Formula & Space group & System & Theory & Result & experiment \\
\hline
Pb$_{4}$STe$_{3}$ & P4/mmm & +2% uniaxial strain along [001] & GFN1-xTB (tight binding) & V/N 29 A^3/atom & - \\
8H-SiC & - & -2.4% biaxial strain in the (11-20) plane & GFN1-xTB (tight binding) & electron effective mass 0.54 m_e & unstrained SiC (α, P63mc): electron mass = 0.6 m_e (averaged effective mass) \\
LaMnSiN & P4/nmm & -3.6% uniaxial strain along [001] & PET-OMat-S (machine-learned potential) & V/N 16 A^3/atom & - \\
HfCdGa$_{2}$ & P4/mmm & on the lattice of HfZnGa2 & r²SCAN & compression modulus 168 GPa & - \\
Fe$_{2}$AlB$_{2}$ MAB phase & - & +2.4% uniaxial strain along [100] & SCAN & magnetic moment 0.6 μB/atom & unstrained Fe2AlB2 (orthorhombic Fe2AlB2 type, Cmmm): saturation moment per atom = 0.5 μB (powder, SQUID magnetometry) \\
SrCaZr$_{2}$O$_{6}$ & Pmn2$_{1}$ & - & GGA-PBEsol & V/N 13 A^3/atom & - \\
Si$_{3}$GeC$_{4}$ & Cm & Cm order with 33% unlike pairs & WC & computed band-gap energy 2.1 eV & - \\
CuAu-ordered Ga2PAs & P-4m2 & -1% biaxial strain in the (001) plane & PET-OMat-S (machine-learned potential) & strain energy per atom 1.588 meV/atom; mean in-plane stress σ$_{∥}$ (positive = tensile) -1.165 GPa & - \\
Cu$_{7}$Ag & P-6m2 & -1.5% biaxial strain in the (10-10) plane & TASK & electronic DOS in a window of about ±0.2 eV centered on the Fermi energy 0.295 states/eV per atom & - \\
MgIrRhAl & F-43m & - & PET-OMat-S (machine-learned potential) & softest optical mode frequency at q = 0 (negative if unstable) 164.7 1/cm & - \\
AuCu2Li & I-4m2 & +0.8% biaxial strain in the (110) plane & HSE06 & electronic DOS in a window of about ±0.2 eV centered on the Fermi energy 0.218 states/eV per atom; average v$_{F}$ 11.95 10⁵ m/s & - \\
Au$_{2}$GaAsSe$_{4}$ & I-4 & - & HSE12s & computed direct band gap 1.338 eV & - \\